Simulation summary

VWS2Se2 (space group Cm) by rVV10 -> density of states within about 0.2 eV of the Fermi level 0.567 states/eV per atom
Ta2Pd5RuSi4 (space group I4/mmm) by PET-MAD-S 1.6 (machine-learned potential) -> shear modulus (Hill average) 30.22 GPa, Young's modulus (Hill average) 86.18 GPa, highest zone-centre vibration of the computed cell 314.9 cm⁻¹, Poisson's ratio (Hill average) 0.426, longitudinal speed of sound in a polycrystal 4.677 km/s, transverse speed of sound in a polycrystal 1.679 km/s
lithium nitrate (space group R-3c) by MACE-MPA-0+D3(BJ) (machine-learned potential) -> volume 10.0 Å³ per atom
aluminum monoxycarbide (space group R-3m), under 3 GPa by DFT-r2SCAN -> lattice constant a 3.046 Å, lattice constant c 29.07 Å, density 3.496 g/cm³, mean distance to the nearest neighbour 1.938 Å, shortest distance from O to its first shell of neighbours 1.875 Å, longest distance from O to its first shell of neighbours 1.982 Å; vs measured: Al2CO (wurtzite, P63mc) at ambient pressure: density = 3.09 g/cm³ (X-ray density)
Sc2CF2 (space group P-3m1) by HSE06+D3(BJ) -> formation energy -2.67 eV per atom
TiSnTaSe6 (space group P3m1), -2% biaxial strain in the (10-10) plane by rVV10 -> lowest optical phonon at the zone centre (negative if imaginary) 22.15 cm⁻¹
Sc3Bi2Se (space group C2/m) by WC -> computed band gap 0.00 eV
CaPb3Se4 (space group Cmmm) by DFT-HSE06 (remark: without LO-TO splitting) -> highest zone-center phonon 176 cm⁻¹
YScZn2 (space group Fm-3m) by PET-OMat-S (machine-learned potential) (remark: without LO-TO splitting) -> highest zone-center phonon 176 cm⁻¹
RuPd2NiGe2 (space group P-4m2) by DFT-r2SCAN -> density of states within about 0.4 eV of the Fermi level 0.773 states/eV per atom
B20 ruthenium monosilicide, uniaxial [001] strain of +1.5% by DFT-HSE06 -> computed smallest direct gap 0.850 eV, energy relative to the unstrained cell 2.022 meV/atom, uniaxial stress, positive in tension 3.316 GPa; vs measured: unstrained RuSi (P213): band gap = 0.31 eV (activated resistivity)
Sn2PbSi (space group P3m1) by PET-MAD-S 1.6 (machine-learned potential) -> lowest optical phonon at the zone centre (negative if imaginary) 24.12 cm⁻¹
AgNaSn2Cl6 (space group R3) by DFT-r2SCAN -> lowest optical phonon at the zone centre (negative if imaginary) 39.40 cm⁻¹
FeRh3Al2 (space group P4/mmm), uniaxial ε_[100] = +3%, ε_⊥ = 0 by DFT-r2SCAN (remark: without LO-TO splitting) -> highest zone-center phonon 357 cm⁻¹
Zn3GaAlSe6 (space group R3m) by HISS -> computed smallest direct gap 0.441 eV, hole mass (harmonic mean over directions) 0.324 m_e
Nb2PtAl3 (space group Cmmm) by DFT-PBEsol -> elastic Debye temperature 415.3 K